{"formula": "SrTiO3", "sg": "R3m", "case": "on the lattice of BaTiO3", "xc": "WC", "calculated Eg^dir [eV]": 2.944, "expt.": "unstrained SrTiO3 (cubic perovskite, Pm-3m): smallest direct gap = 3.75 eV (Γ-Γ)"}
{"formula": "Ta-Nb-Co compound Ta2NbCo9", "sg": "P4/mmm, tetragonal", "case": "+0.75% strain applied along the [110] axis", "xc": "DFT (PBE)", "average DOS within approximately ±0.4 eV of the Fermi level [states/eV per atom]": 1.083, "strain-induced change in total energy [meV per atom]": 0.723, "uniaxial normal stress (compression negative) [GPa]": 2.696}
{"formula": "Co2Pd", "sg": "P-3m1", "case": "-2% biaxial strain in the (0001) plane", "xc": "MACE-MPA-0 (machine-learned potential)", "atomic volume [A^3/atom]": 12.3}
{"formula": "GeNbSe8SiY", "sg": "I-4m2, tetragonal", "xc": "MACE-MPA-0 (machine-learned potential)", "lowest ω_opt(Γ) (< 0 if imaginary) [cm^-1]": -44.09}
{"formula": "potassium lanthanum tin oxide KLaSn2O6", "sg": "P4/mmm, tetragonal", "case": "+2% biaxial (110) strain at constant perpendicular cell length", "xc": "r2SCAN+rVV10", "electron band mass [m₀]": 0.22}
{"formula": "spinel CoO4Rh2", "xc": "PBEsol+U", "calculated Eg^dir [eV]": 0.760}
{"formula": "GeO8Si3", "sg": "Immm, orthorhombic", "case": "sheared by +4.5% between the [010] and [100] axes", "xc": "rigid-ion Morse (force field)", "remark": "without LO-TO splitting", "maximum zone-center phonon frequency (no LO-TO splitting) [cm^-1]": 1040}
{"formula": "vanadium niobium nitride V2NbN3", "sg": "P-6, hexagonal", "case": "under biaxial strain of +0.75% in the (0001) plane", "xc": "DFT (LDA)", "average DOS within approximately ±0.2 eV of the Fermi level [states/eV per atom]": 0.268, "strain-induced change in total energy [meV per atom]": 2.274, "mean biaxial stress (tension positive) [GPa]": 5.322}
{"formula": "GeO8SiSn2", "sg": "P2/m, monoclinic", "case": "under biaxial strain of +4.5% in the (001) plane", "xc": "revPBE+D3(BJ)", "hole conductivity effective mass (directional harmonic mean) [m₀]": 3.625, "strain-induced change in total energy [meV per atom]": 37.80, "mean biaxial stress (tension positive) [GPa]": 12.62}
{"formula": "hafnium zirconium sulfide HfZr2S6", "sg": "Immm, orthorhombic", "xc": "MACE-MPA-0 (machine-learned potential)", "atomic volume [A^3/atom]": 20.4}
{"formula": "Bi2SeTe", "sg": "P3m1, trigonal", "case": "+2% biaxial (0001) strain at constant perpendicular cell length", "xc": "PBE+D3(BJ)", "remark": "doubtful: the gap is so narrow that the bands may be crossed or inverted", "calculated Eg^dir [eV]": 0.164}
{"formula": "silver indium sulfide AgInS2", "sg": "Pmm2, orthorhombic", "xc": "PET-OMAD-S (machine-learned potential)", "atomic volume [A^3/atom]": 23.9, "expt.": "AgInS2 (R-3m): volume = 19.76 Å³/atom (diffraction)"}
{"formula": "sinoite (N2OSi2)", "case": "-3% biaxial (001) strain at constant perpendicular cell length", "xc": "DFT (PBEsol)", "lowest ω_opt(Γ) (< 0 if imaginary) [cm^-1]": 201.3, "mean high-frequency relative permittivity": 3.465, "static refractive index n(0) averaged over directions": 1.861, "expt.": "unstrained N2OSi2 (sinoite, Cmc21): refractive index = 1.74 (at 589 nm, least principal value)"}
{"formula": "B1 MgS", "case": "sheared by +5.4% between the [001] and [110] axes", "xc": "optB88-vdW", "electron band mass [m₀]": 0.35}
{"formula": "C5GeSi4Sn2", "sg": "Pm, monoclinic", "xc": "DFT (r2SCAN)", "a [Å]": 4.596, "unit cell dimension b [Å]": 3.184, "unit-cell parameter c [Å]": 10.86, "density [g/cc]": 5.042, "average nearest-neighbor distance ⟨dNN⟩ [Å]": 1.987, "conventional unit cell angle β [°]": 91.15}
{"formula": "titanium oxide TiO2", "sg": "Pnma, orthorhombic", "case": "under biaxial strain of +3% in the (010) plane", "xc": "SCAN", "calculated Eg^dir [eV]": 3.656, "expt.": "unstrained TiO2 (anatase, I41/amd): smallest direct gap = 3.5 eV"}
{"formula": "W-Pb compound WPb2", "sg": "P6222, hexagonal", "case": "at p = 1.5 GPa", "xc": "DFT (PBE)", "calculated band gap [eV]": 0.00}
{"formula": "magnesium cadmium zinc selenide Mg3CdZn2Se6", "sg": "P3m1, trigonal", "xc": "DFT (PBEsol)", "atomic volume [A^3/atom]": 25.2}
{"formula": "RuCoAl2", "sg": "P4/mmm", "xc": "DFT (r2SCAN)", "atomic volume [A^3/atom]": 12.4}
{"formula": "6H-ZnSe", "sg": "P63mc", "case": "+3% uniaxial strain along [1-100], other dimensions held", "xc": "RPBE", "hole conductivity effective mass (directional harmonic mean) [m₀]": 0.261, "expt.": "unstrained ZnSe (F-43m): hole mass = 0.6 m_e (density-of-states)"}
{"formula": "S2Se3TeZn6", "sg": "Cm, monoclinic", "case": "-1.2% strain applied along the [010] axis", "xc": "DFT (PBEsol)", "strain-induced change in total energy [meV per atom]": 0.834, "uniaxial normal stress (compression negative) [GPa]": -0.998}
{"formula": "thallium iodide TlI", "sg": "Pm-3m, cubic", "case": "constrained to the CsI lattice", "xc": "DFT (PBE)", "calculated band gap [eV]": 2.03, "expt.": "unstrained TlI (Cmcm): band gap = 2.8 eV"}
{"formula": "NiPS3", "sg": "C2/m", "case": "+1% uniaxial strain along [100]", "xc": "PBE+D3(BJ)", "atomic volume [A^3/atom]": 17.7}
{"formula": "molybdenum oxide MoO3", "case": "atomically thin sheet", "xc": "PBE+SOC", "valence band maximum below the vacuum level [eV]": 8.15}
{"formula": "brownmillerite In2O5Sr2", "sg": "Ima2, orthorhombic", "xc": "DFT (r2SCAN)", "calculated band gap [eV]": 1.47}
{"formula": "vanadium selenide VSe", "sg": "Cmcm, orthorhombic", "case": "under biaxial strain of +3% in the (001) plane", "xc": "DFT (PBE)", "highest spin moment of any atom [μB]": 2.775}
{"formula": "lithium calcium iodide Li2CaI4", "sg": "P-42m, tetragonal", "xc": "DFT (PBE)", "atomic volume [A^3/atom]": 41.6}
{"formula": "Cl2OSr2", "sg": "Cmmm, orthorhombic", "xc": "HSE06@PBE", "calculated band gap [eV]": 5.07}
{"formula": "lithium niobium bismuth oxide Li2NbBiO6", "sg": "R3, rhombohedral", "case": "+4.5% biaxial (0001) strain at constant perpendicular cell length", "xc": "DFT (PBEsol)", "average nearest-neighbor distance ⟨dNN⟩ [Å]": 2.057, "distance from niobium to the closest atom in its first coordination shell [Å]": 1.921, "longest Nb–X distance (X = first-shell neighbor) [Å]": 2.135}
{"formula": "Al8C3Ge3", "sg": "C2/m", "xc": "SevenNet-0 (machine-learned potential)", "remark": "doubtful: it relaxed to a cell whose proportions differ from the given one's by over 8%", "Voigt–Reuss–Hill shear modulus [GPa]": 25.50, "Hill Young's modulus EH [GPa]": 68.88, "Voigt-Reuss-Hill Poisson ratio ν_VRH": 0.351, "polycrystalline longitudinal elastic wave velocity vl [km s⁻¹]": 5.637, "S-wave velocity of the polycrystalline material [km s⁻¹]": 2.704, "ΘD (elastic) [K]": 359.4}
{"formula": "cadmium manganese telluride CdMnTe2", "sg": "I-42d, tetragonal", "case": "at p = 1.5 GPa", "xc": "SCAN", "net magnetic moment μ [μ_B/atom]": 1.25}
{"formula": "In4AlSb5", "sg": "R3m", "xc": "vdW-DF", "heat of formation [eV per atom]": -0.17}